First-principles data

PBE run on Cs2Zn2Cl3Br3 in #187, under biaxial strain of +2.4% in the (10-10) plane, other dimensions fixed finished: calculated min. direct gap = 3.400 eV
MACE-MPA-0 (machine-learned potential) run on GaAlN2 in #156 finished: volume = 11.2 Å3/atom
HSE06@PBE run on AuAlAsI in #160, under biaxial strain of +1.6% in the (0001) plane, other dimensions fixed finished: calculated bandgap = 1.56 eV
PBEsol run on Al2PAs in R3m, +3% biaxial strain in the (0001) plane, other dimensions held finished: calculated min. direct gap = 1.703 eV
PET-MAD-S 1.6 (machine-learned potential) run on ScBi2S4I in #123 finished: formation energy from the elements = -0.81 eV atom⁻¹
MACE-MPA-0 (machine-learned potential) run on ZrTiCu2 in #99, under biaxial strain of +0.5% in the (001) plane finished: volume = 16.1 Å3/atom
PBEsol run on GaSc5N6 in P-6m2 finished: hole effective mass (harmonic mean over directions) = 0.302 mₑ
PBEsol run on CaAl2Si2 in P-3m1, +3% biaxial strain in the (0001) plane, other dimensions held finished: lowest Γ-point phonon frequency excluding acoustic modes (imaginary reported as negative) = 105.8 cm^-1
rigid-ion Morse (force field) run on Ba3ZrTi2O9 in #164 finished: volume = 13.4 Å3/atom
PW91 run on VW in #166 (remark: doubtful: it includes the strain energy of another functional's geometry) finished: total energy with respect to the Cmmm structure = 355.9 meV per atom
PBE run on InGa2P2Sb in Imm2 finished: volume = 25.6 Å3/atom
PBE run on KPd2O3 in #166, under biaxial strain of +0.5% in the (0001) plane finished: calculated bandgap = 0.30 eV
PBE+U run on CsK2Ni2F7 in #139 finished: volume = 15.6 Å3/atom
MACE-MPA-0+D3(BJ) (machine-learned potential) run on trigonal Se in #154, under biaxial strain of -2.4% in the (0001) plane (remark: doubtful: it relaxed to a cell whose proportions differ from the given one's by over 8%) finished: volume = 27.9 Å3/atom; vs experiment: unstrained Se (P3121): volume = 27.26 Å³/atom (diffraction)
LDA run on Mg3ZnO4 in P4/mmm, -4.5% uniaxial strain along [001] finished: unit cell dimension a = 2.998 Å, cell parameter along the c axis = 7.974 Å, density ρ = 4.687 g/cm³, ⟨dNN⟩ = 1.987 Å, min. Mg–1NN distance = 1.978 Å, maximum distance from Mg to its first-shell neighbors = 2.120 Å
PBEsol0 run on layered hexagonal ScN, uniaxially strained by -2% along [0001] finished: calculated min. direct gap = 2.899 eV; vs experiment: unstrained ScN (rock-salt, Fm-3m): smallest direct gap = 2.1 eV
r2SCAN+rVV10 run on Ga2Al2GeO8 in #12 finished: calculated min. direct gap = 3.697 eV
SCAN run on Ta2W2CN3 in Imm2, +1.2% uniaxial strain along [100] finished: near-Fermi-level density of states (DOS, window half-width ≈ 0.2 eV) = 0.236 states/eV per atom
PBEsol run on YSc2In3N6 in #12, under biaxial strain of +1.5% in the (010) plane, other dimensions fixed (remark: doubtful) finished: electron effective mass m* = 0.20 mₑ
PBE run on LiLaSnP2 in Pmmm finished: formation energy from the elements = -0.76 eV atom⁻¹
CHGNet 0.3.0 (machine-learned potential) run on monoclinic HfO2 in P21/c finished: volume = 11.7 Å3/atom; vs experiment: volume = 11.53 Å³/atom (diffraction)
PBE run on Cd2LiGe in #216, under 4.5 GPa pressure finished: near-Fermi-level density of states (DOS, window half-width ≈ 0.2 eV) = 0.398 states/eV per atom, average Fermi velocity = 9.240 10⁵ m/s
SevenNet-l3i5 (machine-learned potential) run on K2S2O4ClF in #6, uniaxially strained by -3% along [100] finished: volume = 21.3 Å3/atom
MACE-MPA-0 (machine-learned potential) run on Li6NiPb2 in #189 (remark: without LO-TO splitting) finished: highest Γ-point phonon frequency = 327 cm^-1